Simulation summary

## Na2MgGeTe4 (space group I-4)
DFT (r2SCAN) results
remark: doubtful: it relaxed to a cell whose proportions differ from the given one's by over 8%
stiffness matrix element C13: 19.36 GPa
stiffness matrix element C33: 16.12 GPa
stiffness matrix element C44: 10.35 GPa
Poisson's ratio (Voigt–Reuss–Hill average): 0.387
longitudinal sound speed in the polycrystalline material: 2.562 km s⁻¹
vt (polycrystal): 1.101 km s⁻¹

## LaCuSnS3 (space group P2_1/m), under biaxial strain of +2% in the (001) plane, other dimensions fixed
DFT (PBEsol) results
mean nearest-neighbour distance: 2.469 Å
minimum distance from Cu to its nearest neighbors: 2.315 Å
maximum first-shell bond length around copper: 2.486 Å

## Mg3ZrIr4 (space group P4/mmm)
DFT (r2SCAN) results
phonon resistivity ρph perpendicular to c at T = 300 K: 4.804 μΩ cm
phonon-limited resistivity along the c axis at 300 K: 4.071 μΩ cm
electron-phonon mass enhancement parameter λ: 0.153
electronic MFP λe (T = 300 K): 26.10 nm

## Hf3TiCN3 (space group Pm-3m)
SOGGA results
electronic DOS in a window of about ±0.2 eV centered on the Fermi energy: 0.346 states/eV per atom

## KNaZnO2 (space group C2/c)
hybrid DFT (HSE06) results
V/N: 15 A^3/atom
measured: KNaZnO2 (P21/c): volume 15.13 Å³/atom (diffraction)

## GaAs (space group P42/mnm)
DFT (r2SCAN) results
maximum zone-centre vibrational frequency of the computational cell: 282.0 cm-1

## GST-124 (space group R3m), -2% biaxial strain parallel to (0001)
hybrid DFT (HSE06) results
calculated band-gap energy: 0.3 eV

## ordered Sr0.5Ca0.5Ir2Ge2 (space group Cmmm)
PET-OMAD-S (machine-learned potential) results
GH: 66.16 GPa
Young's modulus (Voigt–Reuss–Hill average): 167.0 GPa
maximum zone-centre vibrational frequency of the computational cell: 266.4 cm-1
ΔH_mix relative to SrIr2Ge2 (I4/mmm) and CaIr2Ge2 (I4/mmm): 2.913 meV per atom
Poisson's ratio (Voigt–Reuss–Hill average): 0.262
longitudinal sound speed in the polycrystalline material: 4.341 km s⁻¹

## Ag2InSnSb2 (space group R3m), uniaxial ε_[0001] = -2.25%, ε⊥ = 0
SCAN results
electronic DOS in a window of about ±0.2 eV centered on the Fermi energy: 0.358 states/eV per atom

## ordered Ga0.5Al0.5N (space group Pmmn)
PBEsol on HSE06 bands with spin–orbit coupling results
300 K electron mobility averaged over x, y and z: 532.0 cm² V⁻¹ s⁻¹
electron mobility μn (avg. in strained plane, T = 300 K): 568.7 cm² V⁻¹ s⁻¹
electron mobility perpendicular to the strained plane at 300 K: 458.5 cm² V⁻¹ s⁻¹
one-third of the trace of the hole mobility tensor at 300 K: 133.3 cm² V⁻¹ s⁻¹
mean mobility of holes parallel to the strained plane at 300 K: 68.50 cm² V⁻¹ s⁻¹
μp normal to the strained plane at 300 K: 262.8 cm² V⁻¹ s⁻¹
measured: Ga0.5Al0.5N (alloy, P63mc): electron mobility 33.6 cm²/(V s) (film, doped, 1.4e+18 carriers per cm³, 295 K, Hall mobility, van der Pauw Hall effect); Ga0.5Al0.5N (alloy, wurtzite, P63mc): hole mobility 2.7 cm²/(V s) (film, 2.2e+17 carriers per cm³, p-type, Mg-doped, on AlN/sapphire template)

## YNi3Zn2 (space group Cmmm)
DFT (PBEsol) results
formation energy from the elements: -0.4 eV per atom

## ordered Sn0.5Ge0.5S0.25Se0.75 (space group R3m)
r²SCAN+rVV10 results
formation energy from the elements: -0.3 eV per atom

## AuAlS2 (space group C2)
PET-OMAD-S (machine-learned potential) results
V/N: 22 A^3/atom

## ordered In0.2Al0.8P0.8As0.2 (space group R3m)
DFT (r2SCAN) results
remark: doubtful: the differences between the cells may be largely numerical noise or rounding
c-axis lattice thermal conductivity at 300 K: 16.25 W m⁻¹ K⁻¹

## CaY2SnC (space group P4/mmm)
DFT (PBEsol) results
stiffness matrix element C33: 153.4 GPa
stiffness matrix element C44: 55.22 GPa
direction-averaged Drude plasma frequency: 1.531 eV
Drude ħω_p (ab-plane component): 1.456 eV
ħω_p,c: 1.671 eV
direction-averaged resistivity scaling figure of merit (ρ0λ): 95.86 10⁻¹⁶ Ω m²

## Co2Fe3 (space group C2/m), -1.2% biaxial strain in the (001) plane
PBEsol+DMFT results
maximum long-time d-shell magnetic moment in the paramagnetic phase: 2.077 μ_B
max. instantaneous d moment: 2.502 μ_B

## bismuth oxysulphide (space group P-3m1), +2% biaxial strain parallel to (0001)
PET-OMat-S (machine-learned potential) results
lowest Γ-point phonon frequency excluding acoustic modes (imaginary reported as negative): 59.27 cm-1

## HfV2PtS8 (space group C2/m), same cell size and shape as HfSn2PtS8
vdW-DF-cx results
electronic DOS in a window of about ±0.4 eV centered on the Fermi energy: 0.575 states/eV per atom
near-EF spin polarization: 71.72 %
highest spin moment of any atom: 1.118 μ_B

## ordered Ga0.75Al0.25P0.5As0.5 (space group Cmm2)
DFT (PBEsol) results
formation energy from the elements: -0.4 eV per atom

## Ti3O (space group R-3c)
r²SCAN+D3(BJ)-ATM results
V/N: 13 A^3/atom
measured: Ti3O (P-31c): volume 13.72 Å³/atom (diffraction)

## HfNb3N4 (space group I4/mmm)
DFT (r2SCAN) results
calculated band-gap energy: 0.0 eV

## MoRuIrO6 (space group P3m1)
hybrid DFT (HSE06) results
calculated band-gap energy: 0.0 eV

## HfV5C3N3 (space group P3m1)
DFT (r2SCAN) results
remark: doubtful
room-temperature resistivity: 104 μΩ cm

## ordered Cd0.5Hg0.25Zn0.25Se (space group P-4m2)
Stillinger-Weber (force field) results
V/N: 26 A^3/atom